Simulation summary

Crystal	Space group	System	Theory	Remark	Result	experiment
TiNiP(013) surface	Pnma	without spin polarization	r2SCAN	-	surface energy 2.0 J/m2	-
potassium osmate (K2OsO4)	Amm2	-	HSE06	-	calculated E_g (direct) 2.56 eV	-
ZnCoS2	P-4m2	-	r²SCAN+rVV10	-	density ρ 4.22 g cm⁻³; formation energy with respect to competing phases 14 meV atom⁻¹; cohesive energy (E_coh) 3.93 eV atom⁻¹	-
ZnIn3SnN5	P21	-	r²SCAN+rVV10	-	bulk modulus B 147 GPa	-
SrI2	P42/mnm	-	r²SCAN, without spin-orbit coupling, over all directions	-	effective mass of electrons 0.66 m0	-
rock-salt HgSe	Fm-3m	-	r2SCAN	-	density ρ 9.83 g cm⁻³; formation energy with respect to competing phases 144 meV atom⁻¹; cohesive energy (E_coh) 1.61 eV atom⁻¹; density of states at the Fermi level 0.59 per eV per atom	HgSe (F-43m): cohesive energy 1.82 eV per atom (298 K); HgSe (sphalerite, F-43m): density 8.239 g/cm³ (298 K, X-ray density)
LiTi6N7	R-3	-	r2SCAN	-	E_p,mid/E_p,max of the three principal plasma energies 0.84; total solar absorptance of a smooth, flat surface 44 %; visible light transmittance of a film 10 nm thick 71 %; localised surface plasmon Q factor (−ε_1/ε_2) for 633 nm light 0.78; reflectivity at 633 nm 50 %; variation of reflectance R with polarisation at 633 nm 2 points	-
NaPb2Mn2V3O12	I-42d	-	r²SCAN+U	-	heat of formation -2.2 eV atom⁻¹	-
Cs2PaUO6	Fm-3m	-	r2SCAN	the magnetic order is undecided	largest local moment 0.93 μ_B; magnetization 0.07 T; min(E_non-FM) − E_FM 0.0 meV per magnetic atom	-
SiB4O8	C2	-	r2SCAN	-	Debye sound velocity 7.18 km/s; highest acoustic velocity v_max over all propagation directions 12.32 km/s; slowest speed of sound in any crystal direction 5.82 km/s; characteristic acoustic impedance of the polycrystalline material 29.6 MRayl; minimum lattice thermal conductivity at room temperature (Cahill model) 1.77 W/m-K	-
BaMgPt2O6(0001) surface	P-31m	-	r2SCAN	-	surface energy 0.7 J/m2	-
LaNb2O6	Pmma	-	r2SCAN	the magnetic order is undecided	total magnetic moment per atom 0.1 μ_B/atom	-
ZnV2O6	Pbcn	-	r²SCAN+U	-	calculated bandgap energy 2.5 eV	ZnV2O6 (C2/m): band gap 2.09 eV (powder, diffuse reflectance)
Nb3W	Cmme	spin-orbit: if heavy	Eliashberg theory (on r²SCAN's linear response, with PBEsol's spin-orbit correction)	-	ξ_clean (r²SCAN, incl. spin-orbit coupling correction, if any) 26 nm; relative width of the superconducting gap distribution on the Fermi surface in r2SCAN, with any spin-orbit coupling correction 49 %; r2SCAN λ⟨ω²⟩ with spin-orbit correction where applied 325 meV²	-
ScFeRh2(112) surface	P4/mmm	-	r2SCAN	-	surface energy 2.1 J/m2	-
Hg2Ga3	I-43d	-	r2SCAN	-	imaginary part of the interband dielectric function averaged over 800–2500 nm 99.9; volume-normalized absorption cross-section of a small spherical particle in water, averaged over λ = 700–1350 nm 1.4 μm² per μm³; volume-normalized absorption cross-section of a small spherical particle in water, averaged over λ = 400–700 nm 7.2 μm² per μm³	-